First-principles data

Task: estimate the GGA-PBEsol result for Tl2Ga2SSe3 (P3m1) (remark: doubtful: it includes the strain energy of another functional's geometry).
Answer: energy of formation -0.34 eV per atom

Q: What does MACE-MPA-0 (machine-learned potential) give for PtNiSi (F4̄3m)?
A: The Poisson's ratio (Hill average) is 0.366, the longitudinal speed of sound in a polycrystal is 4.671 km/s, the transverse speed of sound in a polycrystal is 2.144 km/s and the elastic Debye temperature is 297.6 K.

Task: estimate the GGA-PBE result for LaYLuAlO₆ (R3) (periodic 2/2 multilayer) (remark: doubtful: it includes the strain energy of another functional's geometry).
Answer: energy of formation -3.20 eV per atom

Task: estimate the HSE06@PBE result for a sheet of Ga2TeSe (two layers, turned 180°, Se over Ga) (remark: doubtful).
Answer: ionization potential 5.18 eV

Task: estimate the MACE-MPA-0 (machine-learned potential) result for MnWSi₂ (Amm2).
Answer: energy of formation -0.12 eV per atom

Q: What does GGA-PBEsol give for TiRuRhCo (Pmmm)?
A: The density is 10.05 g/cm³, the mean distance to the nearest neighbour is 2.606 Å, the lattice constant a is 3.627 Å, the lattice constant b is 3.743 Å, the lattice constant c is 3.783 Å and the mean distance from Ti to its 12 nearest neighbours is 2.629 Å.

Task: estimate the GGA-PBE result for V₄Ga₂PN (P6̄m2) (periodic 2/2 multilayer).
Answer: density of states within about 0.4 eV of the Fermi level 0.820 states/eV per atom

Task: estimate the HSE06@PBE result for a two-dimensional crystal of Sb₂SeTe₂ (2L, θ = 180°, Te atop Se).
Answer: calculated smallest direct gap 0.737 eV

Task: estimate the PET-OMAD-S+D3(BJ) (machine-learned potential) result for CsCaCl₃ (P6₃/mmc).
Answer: volume 29.4 Å³ per atom

Q: What does GGA-PBEsol give for RbLaHfZrO₆ (Cm) (periodic 1/1 multilayer) (remark: doubtful: it includes the strain energy of another functional's geometry)?
A: The energy of formation is -3.27 eV per atom.

Task: estimate the GGA-PBEsol result for EuTl2 (P63/mmc).
Answer: largest spin moment on one atom 6.617 μB

Task: estimate the PBEsol+D3(BJ) result for a two-dimensional crystal of InGaSe₂ (2L, θ = 180°, Se atop In) (remark: doubtful).
Answer: electron affinity 4.61 eV

Q: What does PBE+D3(BJ) give for zinc-blende AlP (F-43m)?
A: The Vickers hardness (empirical estimate) is 7.094 GPa, the longitudinal speed of sound in a polycrystal is 7.990 km/s, the transverse speed of sound in a polycrystal is 4.453 km/s and the elastic Debye temperature is 541.1 K.
In the lab, AlP (F-43m) shows a microindentation hardness of 5.5 GPa and a Debye temperature of 687 K (300 K).

Task: estimate the DFT-LDA result for SiSe₂ (Ibam) (remark: doubtful: it relaxed to a cell whose proportions differ from the given one's by over 8%).
Answer: volume 26.0 Å³ per atom
In the lab, it shows a volume of 28.25 Å³/atom (diffraction).

Q: What does HSE06@PBE give for a two-dimensional crystal of InGaTe₂ (180°-twisted bilayer, Te-on-Te stacking) (remark: doubtful)?
A: The ionization potential is 5.38 eV.

Q: What does HSE give for LiScSe₂ (P6̄m2)?
A: The calculated band gap is 1.53 eV.

Q: What does r²SCAN give for SrCaScReO₆ (R3̄m) (periodic 2/2 multilayer) (remark: doubtful: it includes the strain energy of another functional's geometry)?
A: The energy of formation is -2.85 eV per atom.

Task: estimate the rigid-ion Morse (force field) result for TiSnO₄ (Cmmm) (periodic 1/1 multilayer).
Answer: shear modulus (Hill average) 124.4 GPa, Young's modulus (Hill average) 314.4 GPa, Poisson's ratio (Hill average) 0.264, longitudinal speed of sound in a polycrystal 8.246 km/s, transverse speed of sound in a polycrystal 4.673 km/s and elastic Debye temperature 691.4 K

Task: estimate the MACE-MPA-0 (machine-learned potential) result for CrNi3 (Pmmn) (remark: not the ground state).
Answer: volume 11.1 Å³ per atom

Task: estimate the WC result for NbNi3 (Pmmn).
Answer: density of states within about 0.4 eV of the Fermi level 0.695 states/eV per atom

Task: estimate the AM05 result for RbAu₃PI (P3m1).
Answer: volume 32.0 Å³ per atom

Q: What does GGA-PBEsol give for matlockite-type BaFI (P4/nmm)?
A: The mean electron mass is 0.46 electron masses.

Q: What does revPBE give for TaInSe2 (P-6m2)?
A: The energy of formation is -0.61 eV per atom.

Q: What does GGA-PBEsol give for Ta2W2CN (P2/m)?
A: The energy of formation is -0.48 eV per atom.